Simulation summary

compound, space group, case, method, computed bandgap [eV], observed
monoclinic AlVO(BO₃), "P2₁/c, monoclinic", -, r2SCAN+U, 2.5, -
Hf3B, Pmn21, -, r²SCAN, 0.0, -
tetragonal BiCu₂InTe₄, "I4̄, tetragonal", -, r2SCAN+rVV10, 0.5, -
Au3AlO4, P-1, -, HSE06, 0.8, -
rhombohedral Ba₄TiIr₂O₁₂, "R3̄m, rhombohedral", -, HSE06, 1.9, -
hexagonal Be₃WMo₂N₆, "P6₃cm, hexagonal", -, HSE06, 1.6, -
orthorhombic CuBS₂, "C222, orthorhombic", -, r²SCAN, 1.8, "CuBS2 (I-42d): band gap = 3.61 eV (powder, UV-Vis diffuse reflectance)"
monoclinic AgCuGeSe₃, "Cc, monoclinic", no spin, r2SCAN+rVV10, 0.0, -
In2W2O5, Pbca, -, r²SCAN, 0.0, -
tetragonal LiHgO, "I4/mmm, tetragonal", -, HSE06, 1.9, -
monoclinic NH₄CrCl₃, "P2₁/c, monoclinic", -, HSE06, 3.7, -
orthorhombic LaWO₃, "Pnma, orthorhombic", -, HSE06, 1.8, -